| crystal | symmetry | case | method | remark | result | experiment |
|---|---|---|---|---|---|---|
| NbRu2Al | P4/mmm | (110)-oriented surface, 6.5 Å film | PBE | doubtful: it includes the strain energy of another functional's geometry | surface energy 2.22 J/m² | - |
| aluminum niobate | Pnc2 | - | PBEsol | - | theoretical widest DOS gap near the Fermi level EF 3.127 eV; theoretical E_gap (HOMO-LUMO) 3.127 eV | - |
| ZrPtP2F2 | Pm | sheet, 1 layer | PBE+D3(BJ) | - | theoretical band-gap energy 0.00 eV | - |
| AgAlSeS | I2_12_12_1 | - | LDA | - | energy of mixing ΔE_mix (reference states: AgAlSe2 and AgAlS2, both in space group I-42d) 5.157 meV/atom | - |
| HfTaCN | R3m | neutral carbon-on-nitrogen antisite, 28-atom cell | LDA | - | DOS near EF (about ±0.4 eV) 0.270 states/eV per atom | - |
| MgZn5O6 | P31m | (10-10) surface, 4.9 Å film | PBE+D3 | - | E_vac − E_CBM 4.26 eV | - |
| MoSSe | P-6m2 | neutral selenium-on-sulfur antisite, 24-atom cell | PBE+D3(BJ) | - | mean outward NN displacement Δr around the defect 0.026 Å; maximum displacement of a host atom from its unrelaxed position 0.027 Å | - |
| RuNiSi4 | P4/mmm | - | r2SCAN | - | DOS near EF (about ±0.4 eV) 0.334 states/eV per atom | - |
| Nb2RhGa | Pmmm | (110)-oriented surface, 11.6 Å film | PBE | - | DOS near EF (about ±0.2 eV) 0.718 states/eV per atom | - |
| Ti4VN5 | Immm | (001)-oriented surface, 22.2 Å film | LDA | doubtful: it includes the strain energy of another functional's geometry | surface energy 3.23 J/m² | - |
| Ti2VCN2 | P3m1 | (11-20)-oriented surface, 8.9 Å film | SevenNet-l3i5 (machine-learned potential) | - | surface energy 2.45 J/m² | - |
| alpha-tin | Fd-3m | - | r2SCAN | - | a-axis lattice constant 6.565 Å | a = 6.489 Å (diamond structure) |
| Nb2Mo3 | C2/m | - | PBE | - | DOS near EF (about ±0.2 eV) 0.554 states/eV per atom | - |
| cadmium titanate | R3c | - | PBEsol | - | a-axis lattice constant 5.346 Å; c 13.62 Å; density 6.153 g/cm3; nearest-neighbor distance averaged over all atoms 1.942 Å; average nearest-neighbor distance around Cd (CN = 6) 2.352 Å | CdTiO3 (orthorhombic, Pnma): density 6.5 g/cm³ (298 K) |
| In2PSb | P3m1 | - | PBEsol | - | a-axis lattice constant 4.367 Å; c 7.218 Å; density 5.327 g/cm3; nearest-neighbor distance averaged over all atoms 2.621 Å; average nearest-neighbor distance around Sb (CN = 4) 2.771 Å | - |
| gadolinium oxyselenide | I4/mmm | (101)-oriented surface, 3.6 Å film | MACE-MPA-0 (machine-learned potential) | - | surface energy 0.76 J/m² | - |